Ni2MnIn [Fm-3m] was studied in r²SCAN, where its formation enthalpy equals -0.21 eV atom⁻¹. In experiments on Ni2MnIn (Fm-3m), the formation enthalpy is -97.99 kJ/mol (298 K, direct reaction calorimetry).
Within PBE0, Mg3Cd [P63/mmc] is found to have a formation enthalpy of -0.07 eV atom⁻¹. Measurements on it find a formation enthalpy of -22.6 kJ/mol for Mg3Cd (DO19).
1T-zirconium disulfide was studied in MACE-MPA-0 (a learned potential that was trained on PBE), at its own relaxed structure and not DFT's, where its formation enthalpy equals -1.51 eV atom⁻¹. In the lab, it shows a formation enthalpy of -135.3 kcal/mol (298 K).
Within HSE06+D3, 7M-calcium pyrotantalate is found to have a formation enthalpy of -3.18 eV atom⁻¹.
Within vdW-DF2, D03-ordered triiron aluminide is found to have a formation enthalpy of -0.20 eV atom⁻¹. When it is measured, the formation enthalpy is -78 kJ/mol (assessed experimental data).
Within GGA-PBE, wolframite-type magnesium molybdate is found to have a formation enthalpy of -2.28 eV atom⁻¹. In the lab, MgMoO4 (C2/m) shows a formation enthalpy of -329.9 kcal/mol (298 K).
Within HSE06+D3, Pb3O4 [P42/mbc] is found to have a formation enthalpy of -0.98 eV atom⁻¹. As measured, it has a formation enthalpy of -734.7 kJ/mol, or -1.088 eV/atom (tetragonal, 298 K).
Within GGA-PBEsol, monoclinic WO2 [P21/c] is found to have a formation enthalpy of -2.01 eV atom⁻¹. Experimentally, it has a formation enthalpy of -590 kJ/mol, or -2.04 eV/atom (298 K).
Within r²SCAN, α-V2O5 [Pmmn] is found to have a formation enthalpy of -2.42 eV atom⁻¹. When it is measured, the formation enthalpy is -373 kcal/mol (298 K).
Pb2VO2(SeO3)2Cl [P21] was studied in B3LYP, where its formation enthalpy equals -1.41 eV atom⁻¹.
Within PET-OMat (a learned potential that was trained on PBE), at its own relaxed structure and not DFT's, rocksalt scandium nitride [Fm-3m] is found to have a formation enthalpy of -1.91 eV atom⁻¹. When it is measured, the formation enthalpy is -75 kcal/mol (298 K).
Bi2Mo2O9 [P21/c] was studied in rVV10, where its formation enthalpy equals -1.91 eV atom⁻¹.
Zn3P2S8 [P-4n2] was studied in r2SCAN-L, where its formation enthalpy equals -0.54 eV atom⁻¹.
Within HSE06+D3, YInO3 [P63cm] is found to have a formation enthalpy of -2.76 eV atom⁻¹.
Within GGA-PBE, Sc5Sn3 [P63/mcm] is found to have a formation enthalpy of -0.68 eV atom⁻¹.
Within revTPSS, ErBiW2O9 [Pnma] is found to have a formation enthalpy of -2.29 eV atom⁻¹.
SrCu2O2 [I41/amd] was studied in r²SCAN, where its formation enthalpy equals -1.52 eV atom⁻¹.
orthorhombic strontium hafnate [Pnma] was studied in HSE06, corrected for spin-orbit coupling, where its formation enthalpy equals -3.46 eV atom⁻¹. Measurements on SrHfO3 (Pnma) find a formation enthalpy of -426.26 kcal/mol (298 K).
Within r2SCANh, Li2In2SiSe6 [Cc] is found to have a formation enthalpy of -0.94 eV atom⁻¹.
RhAs3 [Im-3] was studied in SCAN, where its formation enthalpy equals -0.53 eV atom⁻¹.
Within PBE+D3, Fe2Ge3 [P-4c2] is found to have a formation enthalpy of -0.21 eV atom⁻¹.
Within HSE06, corrected for spin-orbit coupling, RbSn2Br5 [I4/mcm] is found to have a formation enthalpy of -1.10 eV atom⁻¹.
K3Cu3Th2S7 [Cmcm] was studied in LAK, where its formation enthalpy equals -1.58 eV atom⁻¹.
Within rev-vdW-DF2, aluminium iodide [P21/c] is found to have a formation enthalpy of -0.64 eV atom⁻¹. Experimentally, it has a formation enthalpy of -315 kJ/mol (298 K).